DFT results

formula  space group  functional  remark  formation energy [eV per atom]  lab value
ordered In0.6Ga0.4As0.8Sb0.2  #160  r2SCAN+rVV10  doubtful: it includes the strain energy of another functional's geometry  -0.29  -
Mg2HgS2Se  #160  optB88-vdW  -  -1.10  -
SnCo2Mn  #225  PBEsol  -  -0.11  formation enthalpy -62.41 kJ/mol (powder, 298 K, high-temperature direct synthesis calorimetry)
PbCdP2  #122  PBEsol+D3  -  0.07  -
ordered SnS1.5Te0.5  #31  OFR2  doubtful: it includes the strain energy of another functional's geometry  -0.34  -
K3Br2ClF6  #12  PBEsol  -  -1.80  -
Li2PbGeTeS2Se  Cm  MACE-MPA-0 (machine-learned potential)  -  -0.70  -
GaCdAsO  #160  HSE06  -  -0.78  -
Al4NbZr  #191  PBEsol  -  -0.30  -
AlIn6P6Sb  #160  PBEsol  -  -0.20  -
ordered Cs0.5Na0.5Cl  #129  PBEsol  -  -1.89  -
Pb2HfO4  P42/mbc  MACE-MPA-0 (machine-learned potential)  -  -2.32  -